1. delta-MoN (space group P63mc), +2.25% uniaxial strain along [0001], other dimensions held: DFT (LDA) calculated band gap 0.00 eV; vs observed: unstrained MoN (P63mc): band gap = 0 eV (a metal, no gap)
2. LiBaF3 (space group Pm-3m): DFT-PBE lowest optical phonon at the zone centre (negative if imaginary) 107.7 cm⁻¹, mean electronic relative permittivity 2.589, long-wavelength refractive index (mean over directions) 1.609, birefringence (extraordinary less ordinary index) 0.000; vs observed: refractive index = 1.64 (at 193 nm)
3. perovskite-type RbNbO₃ (space group Amm2, orthorhombic), under biaxial strain of -1% in the (001) plane: PET-MAD-S 1.6 (machine-learned potential) energy relative to the unstrained cell 2.426 meV/atom, mean in-plane stress, positive in tension -2.843 GPa
4. orthorhombic Cd₂HgS₃ (space group Imm2, orthorhombic), under biaxial strain of -0.75% in the (001) plane: Stillinger-Weber (force field) (remark: without LO-TO splitting) highest zone-center phonon 377 cm⁻¹